tetragonal Pd4CuIn3 (P4/mmm) by OFR2 → density of states within about 0.4 eV of the Fermi energy 0.348 states/eV per atom
6R-TaS2 (R3m), Ti_Ta (site 1 of 2), 1 out of 8 by PET-OMat-S (machine-learned potential) (remark: doubtful: it includes the strain energy of another functional's geometry) → substitution energy E_sub -0.9 eV
trigonal Hf4SnS7Se3 (P3m1), Bi_Hf (site 3 of 4), 1 out of 12 by rVV10 → substitution energy E_sub 4.6 eV
Ti2VGe6 (C222) by GGA-PBEsol → heat of formation -0.4 eV atom⁻¹
SiBiTe3, Te_Bi[0] in a sheet, 30-atom supercell, elemental reference states by GGA-PBEsol (remark: doubtful) → E_form 1.6 eV
tetragonal Ti5Rh4Pt (P4/mmm), (101) slab, t_film = 5.7 Å by r²SCAN → avg. NN distance r_NN 2.536 angstrom, separation of the film's two opposite outermost atomic planes 4.904 angstrom, minimum nearest-neighbour distance 2.509 angstrom
stannite Cu2CdSnSe4 (I-42m), V substituting for Cu, 1 in 8 by GAM (remark: doubtful: the moment doesn't fit the electron count, so bands are partly filled on this k-mesh) → calculated ε(lowest unoccupied) − ε(highest occupied) 0.000 eV
trigonal ZrCl (P-3m1), nanosheet, 1 ML by mTASK → calculated VBM–CBM gap 0.0 eV
chalcopyrite ZnSnAs2, P_As, 1 out of 16 by HSE (remark: doubtful: it includes the strain energy of another functional's geometry) → substitution energy E_sub 0.1 eV
monoclinic Zr6N5 (C2/m) by HISS → calculated VBM–CBM gap 0.0 eV
TaMoS3Te (Pm), neutral Ta vacancy (4-fold site), 24-atom cell by r2SCAN+D3(BJ) → density of states within about 0.4 eV of the Fermi energy 0.225 states/eV per atom
RhAg3Zn4 (P4/mmm), (110) surface, 8.6 Å film by GGA-PBEsol → work function 4.7 eV
beta-NaFeO2-type MgSiN2, Ru_Si, 1 out of 8 by r²SCAN (remark: doubtful) → calculated largest gap near E_F 1.430 eV [expt.: undoped MgSiN2 (wurtzite-type superstructure, orthorhombic, Pna21): band gap 5.6 eV (powder, X-ray absorption and emission spectroscopy)]
orthorhombic HfFeB4 (Cmmm), Fe_B[0] (site 1 of 3), 24-site supercell by r2SCAN+rVV10 → density of states within about 0.4 eV of the Fermi energy 0.390 states/eV per atom
zinc-blende BeTe, Pd_Be, 1 out of 27 by GGA-PBEsol (remark: doubtful: the moment doesn't fit the electron count, so bands are partly filled on this k-mesh) → total magnetic moment per cell 0.750 μB, largest on-site spin moment 0.201 μB
orthorhombic Y3Cu3AlIn2 (Amm2) by r²SCAN → density of states within about 0.4 eV of the Fermi energy 0.474 states/eV per atom
rhombohedral KReF6 (R-3m) by GGA-PBEsol → density of states within about 0.4 eV of the Fermi energy 0.516 states/eV per atom, DOS spin polarization near E_F 99.87 %, largest on-site spin moment 1.595 μB
orthorhombic LaCoGe2 (Cmcm), (001) slab, t_film = 10.5 Å by PET-OMat-S (machine-learned potential) → surface energy per unit area 1.0 J/m²
K3AgF4 (P63/mmc) by optB88-vdW → calculated VBM–CBM gap 2.3 eV
tetragonal Rb2CuAuCl6 (I4/mmm) by PET-OMat-S (machine-learned potential) (remark: without LO-TO splitting) → maximum zone-center phonon frequency (no LO-TO splitting) 363 cm-1
tetragonal CdSnWO6 (P4_2nm) by GAM → calculated smallest valence-to-conduction band gap at the same k-point 2.199 eV
TaV2 Laves phase (Fd-3m), Sb_Ta, 1 out of 8 by SevenNet-l3i5 (machine-learned potential) → substitution energy E_sub 0.2 eV
Ti3NbGe5Si3 (P2), Zn substituting for Ge (next to 4 Ge, 1 Nb, 5 Si and 4 Ti), 1 in 15 by GGA-PBEsol → substitution energy E_sub 0.7 eV
monoclinic Pt5Pd2Zn (C2/m), V_Pd[0], 32-atom supercell, elemental reference states by r²SCAN → E_form 1.3 eV